Formula	Symmetry	System	lab value	Theory	Result
Cd3Ga8	Immm, orthorhombic	-	-	r²SCAN	theoretical density 6.624 g/cm3; average nearest-neighbor distance 2.671 Å; length of lattice vector a 4.016 Å; b-axis lattice constant 4.221 Å; c 26.47 Å; average distance from the Cd site to its first coordination shell 3.261 Å
Zr2TiC3	Immm, orthorhombic	-	-	GGA-PBE	theoretical density 6.087 g/cm3; average nearest-neighbor distance 2.268 Å; length of lattice vector a 3.247 Å; b-axis lattice constant 4.603 Å; c 9.723 Å; mean distance between the zirconium site and the 6 closest atoms 2.313 Å
NiCuAl3	P-3m1, trigonal	-	-	GGA-PBE	theoretical density 4.688 g/cm3; average nearest-neighbor distance 2.437 Å; length of lattice vector a 4.110 Å; c 9.838 Å; mean distance between the nickel site and the 11 closest atoms 2.570 Å
copper gallium selenide (CuGaSe2)	Cm, monoclinic	-	CuGaSe2 (chalcopyrite, I-42d): density = 5.56 g/cm³	LDA	theoretical density 5.722 g/cm3; average nearest-neighbor distance 2.350 Å
hafnium titanate (HfTiO4)	I4_1/a, tetragonal	-	HfTiO4 (Pbcn): density = 7.21 g/cm³	GGA-PBEsol	theoretical density 7.650 g/cm3; average nearest-neighbor distance 1.892 Å; length of lattice vector a 4.933 Å; c 10.36 Å; mean distance between the titanium site and the 4 closest atoms 1.845 Å
B1 lead sulphide	-	-	density = 7.597 g/cm³ (galena, 298 K), a = 5.94 Å (300 K)	GGA-PBE	theoretical density 7.357 g/cm3; average nearest-neighbor distance 3.000 Å; length of lattice vector a 6.000 Å; mean distance between the lead site and the 6 closest atoms 3.000 Å
SrPbPBr	Pmm2, orthorhombic	-	-	r²SCAN	theoretical density 4.016 g/cm3; average nearest-neighbor distance 2.824 Å; length of lattice vector a 4.201 Å; b-axis lattice constant 4.938 Å; c 8.087 Å; mean distance between the strontium site and the 4 closest atoms 2.956 Å
AuSn2	I4/mmm, tetragonal	-	AuSn2 (Pbca): density = 10.168 g/cm³ (296.9 K, specific gravity of alloy at this composition)	GGA-PBEsol	theoretical density 10.47 g/cm3; average nearest-neighbor distance 2.984 Å; length of lattice vector a 3.264 Å; c 12.93 Å; mean distance between the gold site and the 12 closest atoms 3.078 Å
Ag3NbS4	P-43m, cubic	-	-	GGA-PBE	theoretical density 4.011 g/cm3; average nearest-neighbor distance 2.424 Å; length of lattice vector a 6.087 Å; mean distance between the silver site and the 4 closest atoms 2.554 Å
W2Zr2SeTe7	Pm, monoclinic	-	-	rev-vdW-DF2	theoretical density 7.821 g/cm3; average nearest-neighbor distance 2.737 Å; length of lattice vector a 6.383 Å; b-axis lattice constant 3.654 Å; c 13.86 Å; β (conventional cell) 91.04 degrees
Hf2ZrNbO8	P-4m2, tetragonal	-	-	GGA-PBEsol	theoretical density 8.621 g/cm3; average nearest-neighbor distance 2.057 Å; length of lattice vector a 3.556 Å; c 10.19 Å; mean distance between the niobium site and the 4 closest atoms 2.040 Å
rock-salt GeSe	Fm-3m	-	a = 5.73 Å (high-temperature cubic B1); GeSe (orthorhombic, Pnma): density = 5.6 g/cm³ (298 K)	GGA-PBEsol	theoretical density 5.850 g/cm3; average nearest-neighbor distance 2.781 Å; length of lattice vector a 5.563 Å; mean distance between the selenium site and the 6 closest atoms 2.781 Å
rocksalt indium(III) nitride	-	+0.8% uniaxial strain along [001]	unstrained InN (wurtzite, P63mc): density = 6.88 g/cm³ (300 K)	GGA-PBE	theoretical density 8.173 g/cm3; average nearest-neighbor distance 2.348 Å; shortest center-to-vertex distance in the In coordination polyhedron 2.348 Å; distance from In to its farthest first-shell neighbor 2.373 Å; mean transverse strain ε_trans -0.243 %
IGZO (ZnInGaO4)	R3m, rhombohedral	-	ZnInGaO4 (amorphous): density = 5.9 g/cm³ (film, X-ray reflectivity)	GGA-PBE	theoretical density 6.140 g/cm3; average nearest-neighbor distance 2.009 Å; length of lattice vector a 3.356 Å; c 26.11 Å; mean distance between the zinc site and the 5 closest atoms 2.122 Å
Zn2SnSe2Te	Imm2, orthorhombic	-	-	GGA-PBEsol	theoretical density 6.652 g/cm3; average nearest-neighbor distance 2.730 Å; length of lattice vector a 3.978 Å; b-axis lattice constant 5.646 Å; c 11.89 Å; mean distance between the zinc site and the 6 closest atoms 2.778 Å
InAlSb2	R3m	-	-	GGA-PBE	theoretical density 4.815 g/cm3; average nearest-neighbor distance 2.740 Å; length of lattice vector a 4.544 Å; c 22.29 Å; mean distance between the aluminum site and the 4 closest atoms 2.736 Å
SnWS4	P3m1, trigonal	-	-	rev-vdW-DF2	theoretical density 5.811 g/cm3; average nearest-neighbor distance 2.500 Å; length of lattice vector a 3.471 Å; c 11.80 Å; mean distance between the tungsten site and the 6 closest atoms 2.464 Å
SrCdPF	P4/nmm, tetragonal	-	-	r²SCAN	theoretical density 5.129 g/cm3; average nearest-neighbor distance 2.594 Å; length of lattice vector a 4.219 Å; c 9.094 Å; mean distance between the strontium site and the 4 closest atoms 2.497 Å
Al2NbC3	Immm, orthorhombic	-	-	GGA-PBE	theoretical density 4.886 g/cm3; average nearest-neighbor distance 2.154 Å; length of lattice vector a 3.093 Å; b-axis lattice constant 4.445 Å; c 9.042 Å; mean distance between the aluminum site and the 6 closest atoms 2.174 Å
CdSrHg2	Fm-3m, cubic	-	-	GGA-PBEsol	theoretical density 9.941 g/cm3; average nearest-neighbor distance 3.195 Å; length of lattice vector a 7.378 Å; mean distance between the cadmium site and the 8 closest atoms 3.195 Å
Li6AsO5Cl	F-43m, cubic	+0.75% biaxial strain in the (001) plane	-	GGA-PBEsol	theoretical density 2.588 g/cm3; average nearest-neighbor distance 1.932 Å; shortest center-to-vertex distance in the Li coordination polyhedron 1.939 Å; distance from Li to its farthest first-shell neighbor 1.967 Å; εzz (z normal to the (001) plane) -0.672 %
La2MnAlO6	P4/mmm, tetragonal	-	-	GGA-PBE	theoretical density 6.548 g/cm3; average nearest-neighbor distance 2.078 Å; length of lattice vector a 3.876 Å; c 7.693 Å; mean distance between the manganese site and the 6 closest atoms 1.948 Å
aluminium phosphide (AlP)	P6_3/mmc, hexagonal	-	AlP (zincblende, F-43m): density = 2.42 g/cm³ (298 K)	rev-vdW-DF2	theoretical density 1.920 g/cm3; average nearest-neighbor distance 2.273 Å; length of lattice vector a 3.938 Å; c 7.467 Å; mean distance between the aluminum site and the 3 closest atoms 2.273 Å
MoZr5N6	P-6m2, hexagonal	-	-	r²SCAN	theoretical density 7.524 g/cm3; average nearest-neighbor distance 2.255 Å; length of lattice vector a 3.132 Å; c 16.52 Å; mean distance between the molybdenum site and the 6 closest atoms 2.214 Å
Sn2PbSeTe2	P3m1, trigonal	-	-	GGA-PBEsol	theoretical density 7.145 g/cm3; average nearest-neighbor distance 3.078 Å; length of lattice vector a 4.405 Å; c 10.77 Å; mean distance between the lead site and the 6 closest atoms 3.137 Å
K2As2SnS6	P-3, trigonal	-	a = 6.717, c = 7.204 Å (single crystal, single-crystal X-ray diffraction); K2As2SnS6 (phase not stated): density = 3.18 g/cm³ (calculated from X-ray cell)	GGA-PBE	theoretical density 3.033 g/cm3; average nearest-neighbor distance 2.490 Å; length of lattice vector a 6.783 Å; c 7.406 Å; mean distance between the potassium site and the 7 closest atoms 3.359 Å
trigonal elemental selenium	P3_221, trigonal	-	density = 4810 kg/m³, or 4.81 g/cm³ (grey), a = 4.35, c = 4.96 Å (hexagonal (gray, γ), 291 K)	PBE+D3(BJ)	theoretical density 5.419 g/cm3; average nearest-neighbor distance 2.445 Å; length of lattice vector a 4.041 Å; c 5.134 Å; shortest Se–X distance (X any atom) 2.445 Å
In2Al5As5Sb2	R3m	-	-	GGA-PBEsol	theoretical density 4.500 g/cm3; average nearest-neighbor distance 2.531 Å; length of lattice vector a 4.169 Å; c 72.29 Å; mean distance between the indium site and the 4 closest atoms 2.707 Å
InBSb2	R3m, rhombohedral	-	-	GGA-PBE	theoretical density 5.728 g/cm3; average nearest-neighbor distance 2.452 Å; length of lattice vector a 4.150 Å; c 21.52 Å; mean distance between the boron site and the 4 closest atoms 2.438 Å
SrHfSb2Se2	P4mm, tetragonal	-	-	GGA-PBEsol	theoretical density 7.383 g/cm3; average nearest-neighbor distance 2.850 Å; length of lattice vector a 4.089 Å; c 8.981 Å; average distance from the Se site to its first coordination shell 3.303 Å
Sn3CdHgSe5	Cm	-	-	GGA-PBE	theoretical density 6.652 g/cm3; average nearest-neighbor distance 2.860 Å; length of lattice vector a 13.86 Å; b-axis lattice constant 4.215 Å; c 10.27 Å; β (conventional cell) 117.7 degrees
TiSnSe4	P2/m, monoclinic	-	-	PBE+D3(BJ)	theoretical density 5.710 g/cm3; average nearest-neighbor distance 2.595 Å; length of lattice vector a 5.850 Å; b-axis lattice constant 3.637 Å; c 6.595 Å; β (conventional cell) 90.20 degrees